Computed values

* PdZrTe₂S₂ (P2/m), with the lattice vectors of PtPdTe₂S₂: LAK D(E) averaged from about 0.2 eV below to about 0.2 eV above E_F 0.190 states/eV per atom
* Mo₆TaTi (P4/mmm), +3% strain applied along the [100] axis: SCAN D(E) averaged from about 0.2 eV below to about 0.2 eV above E_F 0.554 states/eV per atom
* NiLi (Pm-3m), with the lattice vectors of LiAu: WC (remark: doubtful) D(E) averaged from about 0.2 eV below to about 0.2 eV above E_F 1.177 states/eV per atom, mean Fermi speed 2.665 10⁵ m/s, spin polarization near the Fermi level -55.94 %
* SnW₂S₆ (P3m1): PW91 D(E) averaged from about 0.2 eV below to about 0.2 eV above E_F 0.065 states/eV per atom
* VNaKF₆ (F-43m), +2% equibiaxial strain in (001): PBEsol D(E) averaged from about 0.2 eV below to about 0.2 eV above E_F 0.823 states/eV per atom, spin polarization near the Fermi level 100 %, highest spin magnetic moment among all atomic sites 0.946 Bohr magnetons, E_strain 1.991 meV/atom, mean in-plane stress (negative in compression) 1.405 GPa
* MnSr₂S₄ (I4/mmm), +1.2% equibiaxial strain in (001): PBEsol D(E) averaged from about 0.2 eV below to about 0.2 eV above E_F 0.470 states/eV per atom, spin polarization near the Fermi level 30.38 %, highest spin magnetic moment among all atomic sites 2.992 Bohr magnetons, mean in-plane stress (negative in compression) 1.234 GPa
* hexagonal nickel(II) sulfide, +2% strain applied along the [1-100] axis: LDA D(E) averaged from about 0.2 eV below to about 0.2 eV above E_F 0.601 states/eV per atom, E_strain 1.456 meV/atom, uniaxial stress (tension positive) 1.897 GPa
* ZrY (P-6m2): PBEsol D(E) averaged from about 0.2 eV below to about 0.2 eV above E_F 1.502 states/eV per atom, mean Fermi speed 2.604 10⁵ m/s
* NbSc₂SrO₆ (R32): MS2 D(E) averaged from about 0.2 eV below to about 0.2 eV above E_F 0.366 states/eV per atom
* 1T-manganese ditelluride (P-3m1): LDA (VWN) D(E) averaged from about 0.2 eV below to about 0.2 eV above E_F 0.765 states/eV per atom, mean Fermi speed 3.572 10⁵ m/s, spin polarization near the Fermi level -18.07 %, highest spin magnetic moment among all atomic sites 2.937 Bohr magnetons; vs measured: MnTe2 (pyrite, Pa-3): ordered moment 5 μB (for Mn)
* Al₃Zr₃Lu₂ (Amm2): LAK D(E) averaged from about 0.2 eV below to about 0.2 eV above E_F 0.725 states/eV per atom
* NiFe (R-3m): optB88-vdW D(E) averaged from about 0.2 eV below to about 0.2 eV above E_F 1.173 states/eV per atom, spin polarization near the Fermi level -51.19 %, highest spin magnetic moment among all atomic sites 2.560 Bohr magnetons; vs measured: NiFe (alloy, Fm-3m): ordered moment 2.6 μB (for Fe, neutron diffuse scattering)
* CrMnPBi (P3m1): PBE D(E) averaged from about 0.2 eV below to about 0.2 eV above E_F 0.694 states/eV per atom, mean Fermi speed 2.967 10⁵ m/s, spin polarization near the Fermi level -5.29 %, highest spin magnetic moment among all atomic sites 2.392 Bohr magnetons
* Pt2Pd2GeSi3 (Pm), -3% biaxial strain in the (001) plane: LDA D(E) averaged from about 0.2 eV below to about 0.2 eV above E_F 0.285 states/eV per atom, mean in-plane stress (negative in compression) -7.813 GPa
* Zr2CN (R-3m): LDA (remark: doubtful: the k-mesh, or the interpolation on it, may be too coarse) D(E) averaged from about 0.2 eV below to about 0.2 eV above E_F 0.245 states/eV per atom
* MoTa (Cmmm), with the lattice vectors of WMo: LDA D(E) averaged from about 0.2 eV below to about 0.2 eV above E_F 0.622 states/eV per atom, mean Fermi speed 7.449 10⁵ m/s